Zr2BiKO6 (C2/m), biaxially strained by +0.75% in the (010) plane by GGA-PBE → calculated band-gap energy 2.96 eV
B2 PdTi by r²SCAN → unit-cell parameter a 3.160 Å, volumetric mass density 8.121 g/cm3, mean nearest-neighbor separation 2.736 Å; vs experiment: a = 3.18 Å (diffraction)
TiHfN2F2 (P-4m2) by rVV10 → ΔH_f -2.24 eV/atom
SiO2 (P6_222), uniaxially strained by +2% along [0001], zero transverse strain by rigid-ion Morse (force field) → strain energy 3.367 meV atom⁻¹, tension-positive uniaxial stress 3.877 GPa
MoRu5 (P-3m1) by SevenNet-l3i5 (machine-learned potential) → ΔH_f 0.04 eV/atom
Sb2Te3, 2D form, in-plane strain: +1.5%, biaxial by GGA-PBEsol → calculated E_g^dir 0.813 eV
Hf2CSn MAX phase (P63/mmc) by WC → near-Fermi-level density of states (DOS, window half-width ≈ 0.2 eV) 0.384 states/eV per atom
ZrWSe4 (P4/mmm) by PET-OMat-S (machine-learned potential) → V/N 22.2 Å3/atom
GaN5O14 (I-4), under an applied pressure of 3 GPa by r²SCAN+D3(BJ) → volume change -12.54 %
Y2CuO4 (I4/mmm) by GGA-PBEsol → volumetric mass density 5.997 g/cm3, mean nearest-neighbor separation 2.092 Å, unit-cell parameter a 3.826 Å, lattice parameter c 11.55 Å, mean Y-site bond distance (CN = 8) 2.409 Å; vs experiment: a = 3.86, c = 11.72 Å (powder, X-ray diffraction)
In3GaP4 (P-43m), +2.4% biaxial strain in the (111) plane by PBE+D3(BJ)+SOC → hole eff. mass (directional harmonic avg.) 0.138 mₑ
NiFeB2 (Amm2), biaxially strained by -1.5% in the (001) plane by GGA-PBE → near-Fermi-level density of states (DOS, window half-width ≈ 0.2 eV) 0.337 states/eV per atom, mean Fermi velocity ⟨v_F⟩ 3.851 10⁵ m/s, near-E_F spin polarization 10.41 %, largest local magnetic moment (spin contribution) 1.344 μB, strain energy 5.478 meV atom⁻¹, mean in-plane normal stress in the tension-positive convention -7.351 GPa
ordered AlP0.5Sb0.5 (R3m) by GGA-PBE → unit-cell parameter a 4.139 Å, lattice parameter c 20.39 Å, volumetric mass density 3.403 g/cm3, mean nearest-neighbor separation 2.468 Å
cubic perovskite AlLaO3, biaxially strained by +1.6% in the (001) plane by GGA-PBEsol → V/N 10.9 Å3/atom; vs experiment: unstrained AlLaO3 (Pm-3m): volume = 11.08 Å³/atom (diffraction)
MnP2GeSe6, 2D form by GGA-PBEsol → ionization energy 4.92 eV
R-MnO2 by LDA+U → magnetization M 0.00 μB per atom
tetragonal perovskite TiBaO3, ε_[001] = +1%, uniaxial by GGA-PBE (remark: doubtful) → conduction-band effective mass 0.66 mₑ; vs experiment: TiBaO3 (P4mm): electron mass = 6.5 m_e (n-type)
Co3SrO4 (Pm-3m) by r²SCAN+rVV10 → V/N 11.3 Å3/atom
NiPd4Ti3Si8 (Pm), ε_[100] = -0.5%, uniaxial by PET-OMat-S (machine-learned potential) → strain energy 0.131 meV atom⁻¹, tension-positive uniaxial stress -0.577 GPa
ScInN2 (R-3m), at 4 GPa by PET-MAD-S 1.6+D3(BJ) (machine-learned potential) (remark: without LO-TO splitting) → ω_max(Γ) 633 1/cm
AlGaSbAs (R3m) by r²SCAN → V/N 25.9 Å3/atom
ordered Hf0.5Ti0.5S3, 2D form by r²SCAN (remark: doubtful) → ionization energy 6.06 eV
Nb3Hf2 (Fmmm), under biaxial strain of +1.5% in the (100) plane, other dimensions fixed by PET-OMat-S (machine-learned potential) → strain energy 7.233 meV atom⁻¹, mean in-plane normal stress in the tension-positive convention 3.749 GPa
ZrBeSi (P63/mmc), -1% biaxial strain in the (11-20) plane by LDA → calculated band-gap energy 0.00 eV
Mo3WSe2Te6 (P3m1), ε_[1-100] = -3%, uniaxial by rev-vdW-DF2 → strain energy 9.572 meV atom⁻¹, tension-positive uniaxial stress -4.259 GPa
K2TiWO6 (R3m) by GGA-PBE → calculated E_g^dir 2.157 eV
TaAlO4 (P2_1) by GGA-PBEsol (remark: doubtful) → hole eff. mass (directional harmonic avg.) 2.241 mₑ
NiCoK2F6 (P4/mmm) by r²SCAN (remark: doubtful: a missing or small moment may come from starting with too little spin, or none) → near-Fermi-level density of states (DOS, window half-width ≈ 0.2 eV) 0.409 states/eV per atom
Tl3SbTe3 (R3m), +1.5% shear strain between [1-100] and [0001] by PW91 → conduction-band effective mass 0.20 mₑ
WHfO5 (Pmn2_1), biaxially strained by +1% in the (100) plane by r²SCAN → V/N 14.4 Å3/atom
3C-SiC, uniaxially strained by +3% along [110], zero transverse strain by vdW-DF-cx → hole eff. mass (directional harmonic avg.) 0.500 mₑ, strain energy 14.07 meV atom⁻¹, tension-positive uniaxial stress 13.81 GPa; vs experiment: unstrained SiC (3C, F-43m): hole mass = 0.45 m_e
PdPt2Si (P2_1/m) by r²SCAN+rVV10 → calculated band-gap energy 0.00 eV